DFT results

Ga2SeTe2 [R-3m]; r²SCAN+rVV10; electronic DOS in a window of about ±0.2 eV centered on the Fermi energy 0.314 states/eV per atom
La2TiCoO6 [Fm-3m], at 8 GPa; r2SCAN (remark: doubtful: the run may have ended in a false, metastable or unconverged electronic or spin state); electronic DOS in a window of about ±0.2 eV centered on the Fermi energy 0.446 states/eV per atom; DOS spin polarization near EF -99.91 %; highest spin magnetic moment among all atomic sites 2.648 Bohr magnetons; vs expt.: La2TiCoO6 (P21/c) at ambient pressure: ordered moment = 2.88 μB (for Co, 1.5 K, neutron powder diffraction)
Nb2SSe3, 2D slab; r2SCAN; electronic DOS in a window of about ±0.2 eV centered on the Fermi energy 0.740 states/eV per atom
1T-NbTe2 [P-3m1]; SCAN; electronic DOS in a window of about ±0.2 eV centered on the Fermi energy 0.608 states/eV per atom; average vF 4.875 10⁵ m/s